Calculated properties

When MgCdHF3 (Cmcm) (at 6 GPa) is calculated with PBE0@PBE, the computed direct band gap is 7.474 eV.

When CaSn3O4 (Cm) (at 2 GPa) is calculated with DFT (LDA), the computed direct band gap is 1.110 eV.

When LuInTa₂O₈ (P2, #3) (+1.5% isotropic strain within the (001) plane) is calculated with HSE06@PBE, the computed direct band gap is 5.530 eV.

When HfZrO₄ (P-4m2, #115) (+1.6% isotropic strain within the (110) plane) is calculated with PBE0@PBE, the computed direct band gap is 6.993 eV.

We ran HSEsol on InAlBN₃ (P3m1, #156) (same cell size and shape as GaAlBN₃) and found that its computed direct band gap is 2.767 eV.

We ran PBEsol0 on MgZn₄O₅ (R3m, #160) (+1% isotropic strain within the (0001) plane) and found that its computed direct band gap is 3.292 eV. Measurements on Zn0.8Mg0.2O (alloy, Fm-3m) find a smallest direct gap of 4.73 eV (film, abstract says band gap).

We ran HSE06@PBE on K₄NaCl₅ (C2/m, #12) (-1% isotropic strain within the (001) plane) and found that its computed direct band gap is 6.317 eV.

When a 2D sheet of GaHO₂ is calculated with PBEsol+D4, the computed direct band gap is 2.885 eV.

We ran DFT-PBE on CuAu-ordered GaAlN₂ (P-4m2, #115) (-1% isotropic strain within the (001) plane) and found that its computed direct band gap is 2.696 eV.

We ran HSE06@PBE on CsKMgSe₂ (P-4m2, #115) and found that its computed direct band gap is 2.768 eV.

We ran PBE0@PBE on Ga3AlP4 (Amm2) (-1% biaxial strain in the (001) plane) and found that its computed direct band gap is 3.071 eV.

When Sn₂HfGeSi₂N₈ (Cm, #8) is calculated with DFT-PBE, the computed direct band gap is 1.156 eV.

When Mo₄SSe₇ (Pm, #6) is calculated with r2SCAN+D3(BJ), the computed direct band gap is 1.306 eV.

When Sr₂SnS₄ (Ama2, #40) (+2% [100] uniaxial strain, lateral dimensions fixed) is calculated with HSE06@PBE, the computed direct band gap is 3.511 eV.

When K₂NbBiO₆ (Fm-3m, #225) is calculated with DFT-PBEsol, the computed direct band gap is 0.492 eV.

When Ge₄SSe₂Te (Pm, #6) is calculated with HSE06@PBE, the computed direct band gap is 1.059 eV.